Computed values

Cs2PbSnCl6 (#123), strained +1.5% in shear between [110] and [001]
functional: PBE
remark: doubtful: the result may have an error that comes from the set-up or the analysis
electron effective mass: 0.26 electron masses

MgZn2O3 (#36), under biaxial strain of +2% in the (010) plane, other dimensions fixed
functional: PET-OMAD-S+D3(BJ) (machine-learned potential)
energy relative to the unstrained cell: 8.552 meV/atom
mean in-plane stress, positive in tension: 5.693 GPa

Ba3ZrTi2O9 (#35), at 10 GPa
functional: PBEsol
theoretical smallest direct gap: 2.420 eV

CdHgPBr (#25)
functional: PBEsol
longest distance from Br to its first shell of neighbours: 3.071 Å

SrGeN2 (#129)
functional: AM05
lowest optical phonon at the zone centre (negative if imaginary): 111.2 cm⁻¹

VNbMo2 (P2/m), on the lattice of TaNbMo2
functional: PBEsol
density of states within about 0.2 eV of the Fermi level: 0.819 states/eV per atom
mean Fermi velocity: 4.778 10⁵ m/s

karrooite (MgTi2O5) (#63), +2% (100) biaxial strain
functional: PBE
remark: doubtful
electron effective mass: 1.87 electron masses

CdZnSn2O6 (#146), R3 ordering, 50% unlike pairs
functional: PBEsol
volume: 12 Å³ per atom

ordered Ge0.125Si0.875C (#160), -0.8% (0001) biaxial strain
functional: PBE
electron effective mass: 0.53 electron masses

ordered Si0.3Ge0.7 (#8)
functional: PET-MAD-S 1.6 (machine-learned potential)
volume: 22 Å³ per atom

SiO2 (I-4m2)
functional: PBE
theoretical smallest direct gap: 7.180 eV
expt.: SiO2 (P42/mnm): optical gap = 8.75 eV (single crystal, 290 K, optical absorption threshold)

chalcopyrite AgInSe2 (#122)
functional: LDA
lowest optical phonon at the zone centre (negative if imaginary): 27.87 cm⁻¹